DFT results

## ilmenite MgSnO₃
PBEsol results
low-frequency dielectric constant: 10.7
measured: MgSnO3 (phase not stated): static permittivity 33 (ceramic, 293 K, at 1 MHz)

## ordered Cs₀.₅Rb₀.₅Al₀.₅In₀.₅O₂ [P2/m]
r2SCAN results
D_calc: 5.968 g/cm³
⟨dNN⟩: 2.253 Å
unit-cell parameter a: 5.553 Å
unit-cell edge length b: 3.258 Å
cell parameter along the c axis: 6.812 Å
conventional-cell β: 106.7 degrees

## Ti₃MoRh₂ [P4/mmm]
PBEsol results
electronic DOS in a window of about ±0.2 eV centered on the Fermi energy: 0.692 states/eV per atom
arithmetic mean of the Voigt and Reuss shear moduli: 58.65 GPa
Hill Young's modulus EH: 160.3 GPa
elastic stiffness c11: 274.3 GPa
elastic stiffness c12: 197.2 GPa
elastic stiffness c13: 130.8 GPa

## NiCu₂In₄ [R3̄m], +2% biaxial strain in the (0001) plane
r2SCAN results
electronic DOS in a window of about ±0.2 eV centered on the Fermi energy: 0.422 states/eV per atom
avg. in-plane stress (+ = tension): 1.925 GPa

## Cu2Sc2S3Te [C2]
PBEsol results
remark: doubtful
relative permittivity εr (electronic contribution, averaged over directions): 14.54
isotropically averaged refractive index n(λ → ∞): 3.813

## ScSeF [C2/m], +2.25% biaxial strain in the (001) plane
PBEsol0 results
calculated direct gap Eg,dir: 3.417 eV

## MgGeAs2 [I-42d], at 1.5 GPa
HSE06 results
calculated direct gap Eg,dir: 1.651 eV

## Nb2GaC MAX phase [P63/mmc]
CHGNet 0.3.0 (machine-learned potential) results
remark: without LO-TO splitting
ω_max(Γ): 320 cm-1

## La5C [R-3m]
r2SCAN results
formation energy per atom: -0.11 eV/atom

## Sr₂ScNbO₆ [C2/m]
r²SCAN+D3(BJ) results
relative permittivity εr (electronic contribution, averaged over directions): 4.510
isotropically averaged refractive index n(λ → ∞): 2.124

## CoNiCu₁₀ [C2/m]
r2SCAN results
electronic DOS in a window of about ±0.4 eV centered on the Fermi energy: 0.412 states/eV per atom
spin polarisation in the vicinity of the Fermi level: -12.70 %
highest zone-center phonon frequency of the computed cell: 268.2 cm-1
largest local spin magnetic moment μ_spin: 1.901 Bohr magnetons
alloy formation enthalpy from the C2/m parent compounds NiCu₅ and CoCu₅: -1.196 meV per atom

## Ti₄Mo [C2/m]
PET-OMAD-S (machine-learned potential) results
remark: without LO-TO splitting
ω_max(Γ): 237 cm-1

## Ge₂Sc₂S₂Te₃ [R3m]
rVV10 results
effective mass of electrons: 0.80 m0

## L12 PtPd3 [Pm-3m], -3% biaxial strain in the (001) plane
r2SCAN results
calculated band-gap energy: 0.00 eV

## BaAl₂SiSe₆ [P1], +2.4% biaxial strain in the (010) plane, other dimensions held
mTASK results
calculated direct gap Eg,dir: 4.501 eV

## K2Sn2PSb [P3m1]
HSE06 results
calculated band-gap energy: 0.54 eV

## SrO₂ [Cmcm], -1% uniaxial strain along [100]
HSE06+BSE results
binding energy of the first direct exciton: 2.551 eV

## Cs₃Ag₃Sb₂ [R3̄m]
PET-OMAD-S (machine-learned potential) results
frequency of the lowest Γ-point optical mode (negative values denote imaginary frequencies): 19.37 cm-1

## Cu₃N [P6₃22], on the lattice of Ni3N
PET-OMat-S (machine-learned potential) results
remark: without LO-TO splitting
ω_max(Γ): 622 cm-1
measured: Cu3N (cubic anti-ReO3, Pm-3m): highest zone-centre phonon 629.1 cm⁻¹ (film, FTIR reflectivity and transmissivity)

## K₂TlTaSe₄ [I4̄2m], -3.6% biaxial strain in the (001) plane
r2SCAN results
unit-cell parameter a: 7.749 Å
cell parameter along the c axis: 8.059 Å
D_calc: 5.349 g/cm³
⟨dNN⟩: 2.706 Å
shortest Se–neighbor distance in the first coordination shell: 2.404 Å
maximum first-shell bond length around selenium: 2.404 Å

## CsZnAgSe2 [Cmme]
r2SCAN results
effective mass of electrons: 0.28 m0

## HfTiMoPd [P4mm]
PET-OMat-S (machine-learned potential) results
remark: without LO-TO splitting
ω_max(Γ): 262 cm-1

## CaZr₂TeO₈ [Cmmm], -3% biaxial strain in the (001) plane
PBEsol results
atomic volume: 12.3 Å3/atom

## NaAlS₂ [C2/c], on the lattice of InAlS2
HSE06 results
remark: without LO-TO splitting
ω_max(Γ): 517 cm-1